Calculated properties

| Formula | Space group | System | Functional | Remark | Result | expt. |
|---|---|---|---|---|---|---|
| Tm₄RhIn | F-43m, #216 | - | DFT (r2SCAN) | - | enthalpy of formation -0.66 eV/atom | - |
| GaB₄As₅ | I-4m2, #119 | - | hybrid DFT (HSE06) | - | calculated band gap 1.08 eV | - |
| Al2GeSe | Pna21 | (100) surface | DFT (r2SCAN) | - | γ_surf 0.67 J/m^2 | - |
| Al₂O₃ | P-31m, #162 | - | DFT (r2SCAN) | - | enthalpy of formation -3.10 eV/atom | Al2O3 (corundum, R-3c): formation enthalpy = -1675.7 kJ/mol (298 K, calorimetry) |
| ScNb₂Os₄Al | P4/mmm, #123 | - | DFT (r2SCAN) | - | enthalpy of formation -0.52 eV/atom | - |
| tetragonal perovskite PbTiO₃ | - | - | DFT (r2SCAN) | - | volume 13.2 Å³/atom | volume = 12.62 Å³/atom (298 K, diffraction) |
| GdInGe₃₀Te₂₄Se₈ | Cm, #8 | - | r2SCAN+rVV10 | the magnetic order is undecided | site magnetic moment (max.) 7.01 μB; magnetization 0.05 T; unsigned degree of spin polarisation at E_F 4 %; energy of the lowest non-ferromagnetic order relative to the ferromagnetic state 0.0 meV per magnetic atom | - |
| In₃As₂ | P-3m1, #164 | - | r2SCAN+rVV10 | - | volumetric mass density 6.06 g/cc; E_hull (compound itself excluded from the hull) 343 meV per atom; E_coh per atom 2.76 eV/atom; D(E_F) 0.30 per eV per atom | - |
| Na2Ti5O11 | C2/m | interstitial He | DFT (PBEsol) | - | binding energy of a single interstitial He atom -0.60 eV; ΔV on adding one He atom 4.4 Å^3; change in total magnetization of the cell upon insertion of one He atom 0.00 μB | - |
| Tl8HfMo6O24 | C2/m | (110) surface | DFT (r2SCAN) | - | γ_surf 0.19 J/m^2 | - |
| UN | R-3m | - | DFT (r2SCAN) | - | volume 14.8 Å³/atom | UN (Fm-3m): volume = 14.56 Å³/atom (diffraction) |
| YAlSi₂(0001) | P-3m1, #164 | - | DFT (r2SCAN) | - | γ_surf 0.79 J/m^2 | - |